First-principles data

With MACE-MPA-0+D3(BJ) (machine-learned potential), we obtain for a neutral Ti vacancy (V_Ti) in a sheet of GaTiCl6 (vs. pure elements, 32 atoms/cell) a formation energy E_f of 3.24 eV.
Calculations on the rutile-type CrO2 (100) surface (11.0 Å thick film) with PBE (remark: doubtful: it includes the strain energy of another functional's geometry) yield a surface energy γ of 1.03 J m-2.
Calculations on the NiCoSi2 (001) surface (P21) (8.9 Å thick film) with r2SCAN yield a density of states within about 0.2 eV of the Fermi energy of 0.470 states/eV per atom.
Calculations on vanadium-site Ti (Ti_V) in VMnO4 (Cmmm) (with 25% titanium) with PBE yield a total spin moment per cell of 14.13 Bohr magnetons and a maximum atom-resolved spin moment of 2.718 Bohr magnetons.
Calculations on a neutral Cr vacancy (V_Cr) in FeCrO3 (R-3) (40-atom host supercell) with PBEsol yield a calculated E_gap (HOMO-LUMO) of 0.033 eV.
With HSE06, we obtain for ordered Hf0.25Ti0.75O2 (C222) a calculated largest energy gap near the Fermi level of 3.831 eV and a calculated E_gap (HOMO-LUMO) of 3.831 eV.
With r2SCAN+D4, we obtain for the CeTh2O6 (001) surface (Immm) (11.7 Å thick film) a surface energy γ of 1.52 J m-2.
With LDA, we obtain for an ultrathin sheet of Sn3MgO4 (Pmm2) (thickness 1 layer) (remark: doubtful) an ionisation energy of 5.40 eV.
Calculations on the ordered AlP0.6As0.4 (100) surface (Imm2) (3.9 Å thick film) with r2SCAN (remark: doubtful: it includes the strain energy of another functional's geometry) yield a surface energy γ of 0.76 J m-2.
With HSE06@PBE, we obtain for the (110) surface of antifluorite Na2Se (Fm-3m) (9.7 Å film) an EA of 2.41 eV.
With SevenNet-l3i5 (machine-learned potential), we obtain for the (110) surface of TiO2(B) (C2/m) (10.7 Å film) a surface energy γ of 0.58 J m-2. In the lab, TiO2 (rutile, P42/mnm) shows a mean surface energy of 2.2 J/m² (calorimetry).
With PBEsol, we obtain for the NbTaCN (11-20) surface (R3m) (7.8 Å thick film) a density of states within about 0.2 eV of the Fermi energy of 0.420 states/eV per atom.
Calculations on a neutral Si vacancy (V_Si) in TiGeCSi (P3m1) (36-atom host supercell) with PBEsol yield a density of states within about 0.4 eV of the Fermi energy of 0.228 states/eV per atom.
With MACE-MPA-0 (machine-learned potential), we obtain for chalcopyrite AgGaSe2 (I-42d) an average volume per atom of 25.8 Å^3/atom. In the lab, it shows a volume of 24.26 Å³/atom (diffraction).
Calculations on the (11-20) surface of Hg2Mg3S4Se (R3m) (6.2 Å film) with RPBE yield an EA of 3.52 eV.
With HSE06@PBE, we obtain for ordered Rb2Se0.75S0.25 (Pm-3m) a calculated E_gap of 2.65 eV.
With PBE, we obtain for a neutral Au-on-Se antisite (Au_Se) (4-fold site) in a sheet of InAuSe2 (36-atom host supercell) (remark: doubtful) a workfunction of 4.65 eV.
Calculations on Cd3SSeTe (Cm) with AM05 yield a formation energy per atom of -0.50 eV atom⁻¹.
Calculations on Se substituting for Br in a sheet of LiO4Br (1 in 4) with PBEsol (remark: doubtful) yield an energy of substitution of -2.42 eV.
With r2SCAN, we obtain for the (0001) surface of α-Ga2O3 (R-3c) (4.5 Å film) a mean nearest-neighbour distance of 1.825 Å, a slab thickness d between the centres of the outermost atoms of 2.833 Å and a minimum interatomic distance of 1.788 Å.
Calculations on the (001) surface of stishovite (SiO2) (P42/mnm) (6.7 Å film) with LDA yield an ionisation energy of 7.00 eV. When SiO2 (amorphous) is measured, the ionisation energy is 9.4 eV.
Calculations on MgSiP2O8 (Amm2) with r2SCAN yield a unit-cell parameter a of 5.687 Å, a b lattice parameter of 6.159 Å and a lattice constant c of 6.929 Å.
Calculations on an ultrathin sheet of Sb6STe8 (C2/m) (layer count 2) with PBE+D3(BJ) yield a harmonic mean of the directional hole effective masses of 0.221 mₑ.
With PBE, we obtain for the K4OI2 (100) surface (I4/mmm) (8.0 Å thick film) a mean nearest-neighbour distance of 2.896 Å, a slab thickness d between the centres of the outermost atoms of 5.707 Å and a minimum interatomic distance of 2.583 Å.
Calculations on ordered Ta0.5Nb0.5As0.5P0.5 (Cm) with PBE+SOC yield a calculated E_gap (HOMO-LUMO) of 0.000 eV.
With HSE06, we obtain for the SnLi2F6 (10-10) surface (P-31m) (8.7 Å thick film) a calculated E_gap of 7.90 eV.
With SCAN, we obtain for Cl substituting for S (next to 5 Pb and 1 Sn) in Pb5SnS3Se3 (P1) (1 in 6) (remark: doubtful: it includes the strain energy of another functional's geometry) an energy of substitution of -0.18 eV.
Calculations on Al substituting for Fe (site 1 of 2) in MnFe2Ni5 (Cmmm) (12.5% Al) with PBEsol yield a density of states within about 0.4 eV of the Fermi energy of 0.994 states/eV per atom, a spin polarization near the Fermi level of -19.31 %, a total spin moment per cell of 40.75 Bohr magnetons and a maximum atom-resolved spin moment of 2.833 Bohr magnetons.
With PBEsol, we obtain for Na2BaS2 (P-3m1) a calculated lowest direct band-gap energy E_dir of 2.915 eV.
With LDA, we obtain for the GaBP2 (11-20) surface (R3m) (7.0 Å thick film) a calculated E_gap of 0.70 eV.
With PBEsol, we obtain for the GaV4S8 (001) surface (F-43m) (4.8 Å thick film) a surface energy γ of 0.42 J m-2.
With PBE+D3(BJ), we obtain for Ag substituting for Au in AuSbTe2 (R3m) (1 in 7) (remark: doubtful) an energy of substitution of 0.36 eV.